Calculated properties

Formula, Symmetry, Case, Method, Result, experiment
hexagonal diamond Sn, -, -, GFN1-xTB (tight binding), volume 34.5 Å³ per atom, "Sn (I41/amd): volume = 27.06 Å³/atom (298 K, diffraction)"
intermetallic Ag3In, P-3m1, (0001) in-plane biaxial strain of +2.4%, DFT (r2SCAN), volume 19.4 Å³ per atom, unstrained Ag3In (Pm-3m): volume = 17.79 Å³/atom (diffraction)
PbSrSn2O6 (lead strontium tin oxide), P4mm, -, DFT (PBE), volume 14.1 Å³ per atom, -
ordered GaTe0.375Se0.375S0.25, Pm, "[100], [010] shear strain component = +4.5%", PBE+D3(BJ), calculated band gap 0.52 eV, -